Q: What does harmonic transition-state theory on r2SCAN+rVV10//rev-vdW-DF2 give for the reaction cyclo[C(CH2CH3)(SiI2)CHCHCHCH]* → (EtCp)* + SiI2* on Si-terminated CoSi2(111) (remark: the same calculation in rev-vdW-DF2 missed its lab check on barriers)?
A: The log10 k_fwd (s⁻¹) at 200 °C is 5.6, the log10 k_fwd (s⁻¹) at 300 °C is 6.9, the log10 k_fwd (s⁻¹) at 400 °C is 7.8 and the log10(k_rev/s⁻¹) at 300 °C, per site at unit coverages is 2.3.

Q: What does ωB97X-D3(BJ) give for gaseous MoCl2⁻ (sextet, anion of: molybdenum dichloride)?
A: The ω_harm (mode 1 of 4, numbered by increasing wavenumber) is 63 cm-1, the ω_harm (mode 2 of 4, numbered by increasing wavenumber) is 65 cm-1, the ω_harm (mode 3 of 4, numbered by increasing wavenumber) is 273 cm-1 and the ω_harm (mode 4 of 4, numbered by increasing wavenumber) is 318 cm-1.

Task: estimate the r2SCAN+rVV10 result for a C atom (bonded to H and 2 C) of intact adsorbed acetylacetone (enol) on InP(110) (clean surface) (adsorbed at an areal density of 0.68/nm²).
Answer: length of the C–H bond 1.08 Å, minimum C–C bond length 1.38 Å, largest bond length d(C–C) 1.41 Å and vertical position with respect to the top non-H surface atom prior to adsorption 3.0 Å

Task: estimate the ωB97M-V/SMD//B3LYP-D4 result for the first transition state in the aqueous cleavage of the Si-Si bond of Si(SiH3)(PH2)(OH)-SiH3 (a cluster model of silicon with phosphorus) by water (3 further explicit waters, in pure water, associative path; at this point: Si-O forms and 2 H transfers).
Answer: Wiberg bond order (WBO) of the silicon–silicon bond to the leaving group 0.93, IAO charge on the central Si atom 0.89 e, q_IAO(leaving Si) 0.32 e and Si-O Wiberg bond order (forming bond) 0.55

Q: What does HSE06 on r2SCAN geometries give for an O atom (bonded to 1 In, 2 Ga and 1 Zn; 3.45 Å from the defect) at an O vacancy holding one H (charge -1; as H on metal; the missing O was bonded to 1 Ga and 3 Zn; nearest metals Zn at 1.7 Å, Zn at 1.8 Å, Zn at 2.3 Å, Ga at 2.8 Å and In at 3.5 Å) in amorphous 1:2:1 indium-gallium-zinc oxide (remark: such values missed their lab check; a learned potential made the glass; metals trap two of the electrons, and in HSE06 such forms are almost never as stable as charge +1; the sign means little, as η is near 1)?
A: The NQCC C_Q for ¹⁷O is -1.58 MHz.

Q: What does r2SCAN+rVV10 give for a surface Cu atom (bonded to 9 Cu, and to 2 C of the adsorbate; 0.2 Å above the adsorbate-free surface's top heavy atom) beside intact adsorbed C2H4 on bare Cu(111) (coverage 1.14 per nm²)?
A: The minimum Cu–Cu bond length is 2.54 Å, the largest bond length d(Cu–Cu) is 2.62 Å and the length of the Cu-C bond to the adsorbed species is 2.19 Å.

Task: estimate the ωB97M-V//ωB97X-D3(BJ) result for gas-phase fragmentation of the Ta(GeH3)Cl4⁻ anion to Ta(GeH3)Cl3⁻ and atomic chlorine (remark: not checked against measurements).
Answer: energy change on dissociation at 0 K 4.20 eV

Task: estimate the r2SCAN ΔSCF result for a metal with a share of the trapped electrons at an O vacancy (charge 0) in amorphous 5:1:3 indium-gallium-zinc oxide (remark: not checked against measurements; a learned potential made the glass; some sites may ionize in a larger cell; some sites aren't minima in HSE06).
Answer: average In 3d chemical shift for indium bonded to 5 O (6 sites, relative to the mean indium binding energy in the defect-free film) -0.39 eV

Task: estimate the HSE06 on r2SCAN+rVV10 geometries result for Y,Sc-codoped polar orthorhombic (Pca2_1) Hf0.5Zr0.5O2 with Y on 3.12% and Sc on 3.12% of the cation sites and compensating vacancies on 1.56% of the O sites (zero stress, one Hf15Zr15YScO63 SQS supercell, coherent switching path through the t-phase) (remark: not checked against measurements).
Answer: activation barrier for ferroelectric switching 45.8 meV per formula unit

Task: estimate the ωB97M-V/SMD//B3LYP-D4 result for the aqueous oxidation of the Si-H bond of SiH3-H by HO2⁻ (3 further explicit waters, etchant at 1 mol/L, multistep oxidation) (remark: this method missed its lab check).
Answer: ΔGRC relative to isolated reactants (T = 25 °C) 14.4 kJ mol⁻¹, Gibbs free energy of the first transition state (Si-O bond formation) relative to the separated reactants at 25 °C 33.1 kJ mol⁻¹, ΔG of the adduct intermediate with respect to the separate reactants at 25 °C 19.8 kJ mol⁻¹, Gibbs free energy of TS2 (H–O formation, Si–H and O–O cleavage, H transfer) relative to the separated reactants at 25 °C 82.4 kJ mol⁻¹ and Gibbs free energy of the product complex relative to the separated reactants at 25 °C -420.0 kJ mol⁻¹

Task: estimate the r2SCAN ΔSCF on r2SCAN+rVV10 geometries result for a C atom (in C6H16NSi; bonded to 3 H and C; one of 4 alike) of reacted SiH3(NiPr2) (split into C6H16NSi (on Al and O) and H (on Al)) on clean α-Al2O3(0001) surface (adsorbed at an areal density of 0.73/nm²) (remark: not checked against measurements; other products may be lower).
Answer: C 1s binding energy minus that of C bonded to 3 H and C in gaseous SiH3(NiPr2) -0.34 eV, C 1s chemical shift in the initial-state approximation, referenced to carbon bonded to 3 H and one C in the free SiH3(NiPr2) molecule 0.55 eV and final-state contribution to the C 1s core-level shift relative to C bonded to 3 H and C in gas-phase SiH3(NiPr2) -0.89 eV

When ZrSi2 (Cmcm) is measured, a = 3.706, b = 14.735, c = 3.672 Å (diffraction, on the paper's own axes).
Task: estimate the r2SCAN result for ZrSi2 (Cmcm).
Answer: unit-cell parameter a 3.688 Å, b lattice parameter 14.867 Å and lattice constant c 3.666 Å

Q: What does HSE06 give for F-doped amorphous Ga-Zn-O (one F_O, Ga:Zn = 1:5) (substitution at O sites coordinated to 1 Ga and 2 Zn, mean of 3 sites) (remark: a learned potential made the glass; not checked against measurements; some of its traps are shallow in r2SCAN, and may ionise in a larger cell)?
A: The (+/−) defect level below the bottom of the conduction band is -0.65 eV.

Task: estimate the HSE06 (relaxed in HSE06) result for F-doped amorphous In-Ga-O (one F_O, In:Ga = 3:1) (O site originally coordinated by four In atoms at 2.13, 2.21, 2.31 and 2.64 Å) (remark: a learned potential made the glass; not checked against measurements; one site in one model).
Answer: energy of the oxygen vacancy filling reaction with half a molecule of F2 (defect charge 0 unfilled and +1 filled, Fermi level at the conduction band minimum, negative if favoured) -5.28 eV and energy of the oxygen vacancy filling reaction with half a molecule of F2 (defect charge +2 unfilled and +1 filled, Fermi level at the conduction band minimum, negative if favoured) -4.15 eV

Task: estimate the HSE06 on r2SCAN geometries result for an H atom (neighbours In at 1.85 Å (which has 4 O), In at 2.13 Å (5 O); nearest O at 2.52 and 2.56 Å) at an O vacancy holding two H (charge 0; as two H on metals; the missing O was bonded to 1 In, 1 Ga and 1 Zn; nearest metals Zn at 1.9 Å, Ga at 1.9 Å, In at 2.3 Å, Zn at 3.4 Å and Zn at 3.5 Å) in amorphous 5:1:6 indium-gallium-zinc oxide (remark: such values missed their lab check, which had only other elements; a learned potential made the glass).
Answer: ²H NMR quadrupolar coupling parameter C_Q 0.055 MHz and asymmetry parameter η of the electric field gradient tensor 0.16

Task: estimate the rev-vdW-DF2 result for C2H5* on Al/Ni-terminated NiAl(110) precovered with 4.3 CN/nm² (slab area 0.94 × 10⁻¹⁴ cm² per cell) (remark: the search may have missed a lower arrangement of the layer).
Answer: minimum bond length from adsorbed-species carbon to surface aluminum 2.05 Å, r(C–H) within the adsorbate 1.10 Å and C–C bond length in the adsorbate 1.53 Å

Q: What does PBEsol give for Se migration along the Σ5 (210)[001] symmetric tilt grain boundary in fcc Ag (remark: the same calculation in r2SCAN missed its lab check; may depend on the cell's width)?
A: The substitutional selenium–silver vacancy pair energy relative to the most stable selenium state there is 0.09 eV.

Task: estimate the RPBE//rev-vdW-DF2 result for the reaction Ru(EtCp)* + H* → Ru* + EtCpH* on Ru/Si-terminated CsCl-type RuSi(110) (EtCpH: 1-ethylcyclopentadiene) (remark: this method puts whole depositions too far uphill).
Answer: ΔrE for separately adsorbed species 1.85 eV

Task: estimate the r2SCAN ΔSCF result for B on N's site in h-BN (P63/mmc) (at the measured lattice, charge 0, atom: B with 3 B at 1.60 Å, part of the defect) (remark: such values missed their lab check, which had only other elements).
Answer: initial-state contribution to the B 1s core-level shift relative to the perfect crystal -3.38 eV

Q: What does DD-r2SCAN give for the V_Al–Y_Al center in wurtzite aluminum nitride (P63mc, #186) (net magnetization 2 μB (q = -1), 1 μB (q = -2), metastable geometry for q = -2) (remark: from an extrapolated curve; such barriers missed their lab check, and real ones can be far lower)?
A: The classical thermal barrier for hole capture from the 1D configuration-coordinate model, starting charge state -2 is 2.10 eV.

Q: What does HSE06 give for Pt_Ga in wurtzite gallium nitride (spin state with total moment 3 μB for defect charge 0 and 2 μB for defect charge -1) (remark: the carrier changes its orbital on the way; such barriers missed their lab check, and real ones can be far lower)?
A: The activation barrier for capture of an electron at charge 0, Marcus model is 0.02 eV, the classical thermal barrier for hole capture from the 1D configuration-coordinate model, starting charge state -1 is 1.51 eV and the Marcus hole-capture barrier, q = -1 is 1.36 eV.

Q: What does harmonic transition-state theory on rev-vdW-DF2 give for *MoF3 → *MoF2 + *F on t-MoSi2(112) (tetragonal phase, Si-terminated) (remark: this method missed its lab check on barriers; the surface itself rearranges; further bonds break past the saddle)?
A: The log10(k_rev/s⁻¹) at 300 °C, per site at unit coverages is 9.0.

Q: What does detailed balance with unit sticking on rev-vdW-DF2 give for AlH(CH3)I adsorbed on an aluminum-terminated γ-TiAl(110) slab (remark: this method missed its lab check on binding energies; some starts fell apart, so it may be short-lived)?
A: The log10 k_des (s⁻¹) at 200 °C is -1.7, the log10 k_des (s⁻¹) at 300 °C is 1.6 and the log10 k_des (s⁻¹) at 400 °C is 4.0.

Q: What does optB88-vdW//rev-vdW-DF2 give for the dissociation of adsorbed BH2F into adsorbed BHF and H on Mo(110) (remark: not checked against measurements)?
A: The ΔrE for separately adsorbed species is -0.27 eV.